DFT results

* Cs4SiBr3 (P-42m, #111): HSE06 calculated least direct gap 1.89 eV
* BePN2 (C2/m, #12): r2SCAN net moment 0.00 μB per atom
* SbTe2 (P-3m1, #164): r2SCAN+rVV10 volume 31.8 Å³ per atom
* tin monoxide (SnO) (Pmn2_1, #31): r2SCAN+rVV10 net moment 0.00 μB per atom
* iron nickel gallium germanide (FeNi3GaGe3) (Pm, #6): PBEsol largest atomic moment 0.91 μB, magnetisation 0.00 T, size of the spin polarisation at Fermi level 0.00 %, lead of parallel spins over the best other order -5 meV per magnetic atom
* copper bismuth oxide (Cu4Bi2O) (C2/m, #12): r2SCAN+rVV10 density 9.69 g/cm³, energy above competing phases 91 meV/atom, cohesive energy 3.73 eV/atom, states at Fermi level 0.28 per eV per atom
* Cr-Ag-Al compound CrAgAl2 (Pmm2, #25): r2SCAN energy of formation -0.11 eV per atom
* Ni3IrO5 (Pca21): r2SCAN+U density 8.47 g/cm³, energy above competing phases 81 meV/atom, states at Fermi level 0.20 per eV per atom
* yttrium indium tungsten nitride (YInW2N6) (I4_1/a, #88): r2SCAN density 8.34 g/cm³, energy above competing phases 110 meV/atom, cohesive energy 5.78 eV/atom
* CoSi (P21/c), (011) surface, no spin: r2SCAN work function 4.82 eV [experiment: CoSi (P213): work function = 4.87 eV (polycrystal)]
* Os-Al compound OsAl2 (I4/mmm, #139): r2SCAN net moment 0.00 μB per atom
* Au-Be compound AuBe12 (I4/mmm, #139): r2SCAN energy of formation 0.09 eV per atom
* magnesium nickel iron oxide (MgNi10Fe14O32) (C2/m, #12): r2SCAN energy of formation -1.55 eV per atom
* aluminum silicide (Al2Si) (Cmcm, #63): r2SCAN energy of formation 0.03 eV per atom
* VBrF2 (I4_1/amd, #141): r2SCAN+U shear modulus 34 GPa, Young's modulus 85 GPa
* calcium metavanadate (CaV2O6) (Cmce, #64): r2SCAN+rVV10 energy of formation -2.85 eV per atom [experiment: CaV2O6 (C2/m): formation enthalpy = -2329 kJ/mol (298 K, Kubaschewski's thermochemical tables)]
* NbZn (P4/mmm): r2SCAN volume 15.9 Å³ per atom
* SbO(PO4) (C2/c, #15): diffusion Monte Carlo on cohesion (with LDA's fixed nodes) cohesive energy by diffusion Monte Carlo 4.86 eV per atom
* Mg-Ta-Mn compound MgTa2Mn (P4/mmm, #123): r2SCAN net moment 0.00 μB per atom
* TiTa2N2 (R-3m): r2SCAN volume 11.8 Å³ per atom
* ZnGaPS (Pbcn, #60): r2SCAN+rVV10 density 3.90 g/cm³, cohesive energy 3.47 eV/atom
* TaNbMn4Sn2 (P4/mmm): r2SCAN bulk modulus 121 GPa
* barium lanthanum nickel arsenide (Ba2La2NiAs4) (P-6m2, #187): r2SCAN volume 29.8 Å³ per atom
* Ge2C (Cmmm, #65): r2SCAN energy of formation 0.05 eV per atom
* nickel copper carbide (Ni2CuC2) (R-3m, #166): r2SCAN volume 9.6 Å³ per atom
* CuTiS2 (R3m): r2SCAN+rVV10 density 4.52 g/cm³, energy above competing phases 72 meV/atom, cohesive energy 4.93 eV/atom, states at Fermi level 0.45 per eV per atom
* manganese aluminum silicide (Mn4AlSi3) (Cmcm, #63): the learned potential PET-OMATPES, at its own relaxed structure and not DFT's volume in a learned potential, at its own relaxed structure 12.53 Å³ per atom, formation energy in a learned potential, at its own relaxed structures -0.347 eV per atom, energy above rivals in a learned potential, at its own relaxed structures 61 meV per atom
* Mn-Pt-Ga compound MnPtGa4 (R-3m, #166): r2SCAN volume 17.3 Å³ per atom
* CuRuO3 (P21/c): r2SCAN largest atomic moment 0.86 μB, magnetisation 0.00 T
* barium orthoborate (Ba3(BO3)2) (R-3c, #167): r2SCAN (remark: without LO-TO splitting) top optical phonon 1208 cm⁻¹
* Sr3O2(SO4) (Ccce, #68): r2SCAN+rVV10 density 4.41 g/cm³, energy above competing phases 52 meV/atom, cohesive energy 5.26 eV/atom
* TaNb2C3 (C2/m): r2SCAN shear modulus 220 GPa, Young's modulus 538 GPa